At the r2SCAN level, FeAl₃ [P4₂/mnm] (lattice parameters set to FeIn₃ values) (remark: without LO-TO splitting) shows a highest zone-center phonon frequency of 284 cm-1.

At the PET-OMat-S (machine-learned potential) level, PdNiSn₄ [P4/mmm] (pressure: 4 GPa) (remark: without LO-TO splitting) shows a highest zone-center phonon frequency of 177 cm-1.

According to PBEsol, LaPdMgGa₂ [F222] (remark: doubtful: it relaxed to a cell whose proportions differ from the given one's by over 8%; without LO-TO splitting) has a highest zone-center phonon frequency of 271 cm-1.

At the HSE06 level, Ba₂AgO₄ [I4/mmm] (remark: without LO-TO splitting) shows a highest zone-center phonon frequency of 539 cm-1.

At the PBEsol level, NbAu6Ga [P4/mmm] (remark: without LO-TO splitting) shows a highest zone-center phonon frequency of 160 cm-1.

At the PBEsol level, Y3SbSe2 [Immm] (on the lattice of Y3SbTe2) (remark: without LO-TO splitting) shows a highest zone-center phonon frequency of 184 cm-1.

At the r2SCAN+rVV10 level, h-BN [P6₃/mmc] (+3% [112̄0]/[11̄00] shear strain) (remark: without LO-TO splitting) shows a highest zone-center phonon frequency of 1390 cm-1. When unstrained BN (hexagonal, P63/mmc) is measured, the highest zone-centre phonon is 1370 cm⁻¹ (Lorentz oscillator parameters from literature infrared data).

At the r2SCAN+D3(BJ) level, InBiCl6 [P312] (remark: without LO-TO splitting) shows a highest zone-center phonon frequency of 263 cm-1.

At the r2SCAN level, MgInAlSe₄ [I4̄] (remark: without LO-TO splitting) shows a highest zone-center phonon frequency of 366 cm-1.

According to PET-OMat-S (machine-learned potential), Sc₂Co₃Ga [R3̄m] (remark: without LO-TO splitting) has a highest zone-center phonon frequency of 334 cm-1.

According to HSE06, KAu₂ [Imma] (remark: without LO-TO splitting) has a highest zone-center phonon frequency of 138 cm-1.

According to r2SCAN, B3 AlP (remark: without LO-TO splitting) has a highest zone-center phonon frequency of 440 cm-1. Experiment gives it a zone-centre TO phonon of 439 cm⁻¹ (sphalerite, 298 K).